Calculated properties

Calculations on orthorhombic Cs1 Cu1 Se1 (Cmcm, orthorhombic) (+2.4% [100] uniaxial strain) with DFT (r2SCAN) (remark: without LO-TO splitting) yield a highest zone-center phonon frequency of 333 cm-1.
Calculations on rhombohedral F6 Ni1 Pd1 (R-3, rhombohedral) (shear strain of +0.75% between the [0001] and [11-20] directions) with hybrid DFT (HSE06) (remark: without LO-TO splitting) yield a highest zone-center phonon frequency of 603 cm-1.
Calculations on monoclinic Pd1 Pt1 (C2/m, monoclinic) with DFT (r2SCAN) (remark: without LO-TO splitting) yield a highest zone-center phonon frequency of 214 cm-1.
With DFT (PBEsol), we obtain for CaMgSe2 (Cmcm) (remark: without LO-TO splitting) a highest zone-center phonon frequency of 308 cm-1.
Calculations on rhombohedral Co3 Si4 W1 (R3, rhombohedral) with GFN1-xTB (tight binding) (remark: without LO-TO splitting) yield a highest zone-center phonon frequency of 425 cm-1.
With PET-MAD-S 1.6 (machine-learned potential), we obtain for orthorhombic Ir1 Sb1 Te1 (Pca2_1, orthorhombic) (remark: without LO-TO splitting) a highest zone-center phonon frequency of 203 cm-1.
With DFT (r2SCAN), we obtain for cubic Bi1 O1 Sr3 (Pm-3m, cubic) (remark: without LO-TO splitting) a highest zone-center phonon frequency of 250 cm-1.
With hybrid DFT (HSE06), we obtain for orthorhombic Si6 W1 Zr2 (C222, orthorhombic) (remark: without LO-TO splitting) a highest zone-center phonon frequency of 414 cm-1.
With hybrid DFT (HSE06), we obtain for monoclinic Mg2 Pb1 Se4 Zn1 (Pm, monoclinic) (with the lattice vectors of PbCd2ZnSe4) (remark: without LO-TO splitting) a highest zone-center phonon frequency of 271 cm-1.
Experiment gives Si0.5Ge0.5 (diamond-type random alloy, Fd-3m) a highest zone-centre phonon of 490 cm⁻¹ (film, 300 K, Raman scattering). Calculations on hexagonal Ge1 Si1 (P-6m2, hexagonal) (shear strain of +1.2% between the [0001] and [11-20] directions) with PET-OMat-S (machine-learned potential) (remark: without LO-TO splitting) yield a highest zone-center phonon frequency of 448 cm-1.
Calculations on PtRh3 (Pm-3m) with DFT-LDA (remark: without LO-TO splitting) yield a highest zone-center phonon frequency of 247 cm-1.
With DFT (r2SCAN), we obtain for InGaSb2 (P-4m2) (+1.8% shear strain between [110] and [001]) (remark: without LO-TO splitting) a highest zone-center phonon frequency of 211 cm-1.
With PET-OMat-S (machine-learned potential), we obtain for cubic Co2 Sn1 Zn1 (Fm-3m, cubic) ((110) in-plane biaxial strain of +2.4%, no out-of-plane cell relaxation) (remark: without LO-TO splitting) a highest zone-center phonon frequency of 203 cm-1.
Calculations on hexagonal Au1 Cu6 Ge1 (P-6m2, hexagonal) with MACE-MPA-0 (machine-learned potential) (remark: without LO-TO splitting) yield a highest zone-center phonon frequency of 208 cm-1.
With DFT (r2SCAN), we obtain for ScIr2Ga2 (I4/mmm) (remark: without LO-TO splitting) a highest zone-center phonon frequency of 303 cm-1.
Calculations on tetragonal Co1 Cu2 Ni1 (I-4m2, tetragonal) with DFT (r2SCAN) (remark: without LO-TO splitting) yield a highest zone-center phonon frequency of 276 cm-1.
Calculations on cubic Cu1 Ir1 Rh1 Ti1 (F-43m, cubic) with PET-OMAD-S (machine-learned potential) (remark: without LO-TO splitting) yield a highest zone-center phonon frequency of 221 cm-1.
With Stillinger-Weber (force field), we obtain for rhombohedral S2 Se2 Te1 Zn5 (R3m, rhombohedral) (remark: without LO-TO splitting) a highest zone-center phonon frequency of 430 cm-1.
With hybrid DFT (HSE06), we obtain for tetragonal Au1 Mo1 Zn1 (P4mm, tetragonal) (remark: without LO-TO splitting) a highest zone-center phonon frequency of 222 cm-1.
Calculations on monoclinic C2 Nb1 Ta2 (C2/c, monoclinic) with PET-OMat-S (machine-learned potential) (remark: without LO-TO splitting) yield a highest zone-center phonon frequency of 692 cm-1.
With DFT (r2SCAN), we obtain for trigonal Ca1 Cu2 Pb2 Sc1 (P-3m1, trigonal) (+0.5% equibiaxial strain in (0001)) (remark: without LO-TO splitting) a highest zone-center phonon frequency of 204 cm-1.
When unstrained MoTe2 (P63/mmc) is measured, the highest zone-centre phonon is 290 cm⁻¹ (micro-Raman). With rVV10, we obtain for 2H-MoTe2 (-1% [1-100] uniaxial strain) (remark: without LO-TO splitting) a highest zone-center phonon frequency of 274 cm-1.
With HSEsol, we obtain for orthorhombic Cd2 In2 S8 Zn3 (F222, orthorhombic) (-3.6% equibiaxial strain in (001)) (remark: without LO-TO splitting) a highest zone-center phonon frequency of 355 cm-1.
Calculations on hexagonal Cs1 Ge2 K1 Pd1 (P-6m2, hexagonal) ((10-10) in-plane biaxial strain of +2%, no out-of-plane cell relaxation) with B3LYP (remark: without LO-TO splitting) yield a highest zone-center phonon frequency of 357 cm-1.
Experimentally, Ga2O3 (β, C2/m) has a highest zone-centre phonon of 763 cm⁻¹ (298 K, Ag(10), highest Raman-active mode). Calculations on Rh2O3(II)-type Ga2O3 with DFT (r2SCAN) (remark: without LO-TO splitting) yield a highest zone-center phonon frequency of 736 cm-1.
Calculations on cubic Pt1 Rh1 (Pm-3m, cubic) with hybrid DFT (HSE06) (remark: without LO-TO splitting) yield a highest zone-center phonon frequency of 175 cm-1.
With DFT (r2SCAN), we obtain for cubic Er1 P1 Pt1 (F-43m, cubic) (remark: doubtful: the run may have ended in a false, metastable or unconverged electronic or spin state; without LO-TO splitting) a highest zone-center phonon frequency of 177 cm-1.
Calculations on cubic H6 Ru1 Sr2 (Fm-3m, cubic) (+1% equibiaxial strain in (001)) with DFT (r2SCAN) (remark: without LO-TO splitting) yield a highest zone-center phonon frequency of 1781 cm-1.
Experiment gives CdS (F-43m) a highest zone-centre phonon of 246 cm⁻¹ (film, 4.1 nm, 100 K, in situ resonant Raman). Calculations on wurtzite CdS (P63mc) with r2SCAN+D3(BJ)-ATM (remark: without LO-TO splitting) yield a highest zone-center phonon frequency of 300 cm-1.
With DFT (r2SCAN), we obtain for rhombohedral Al7 As3 Sb4 (R3m, rhombohedral) (remark: without LO-TO splitting) a highest zone-center phonon frequency of 371 cm-1.
With hybrid DFT (HSE06), we obtain for tetragonal Al2 Cu1 Ni3 Ti2 (P-4m2, tetragonal) (remark: without LO-TO splitting) a highest zone-center phonon frequency of 344 cm-1.
Calculations on orthorhombic Cd1 Cu2 Ge1 S2 Se2 (Fmm2, orthorhombic) ((001) in-plane biaxial strain of -3.6%, no out-of-plane cell relaxation) with CAM-B3LYP (remark: without LO-TO splitting) yield a highest zone-center phonon frequency of 403 cm-1.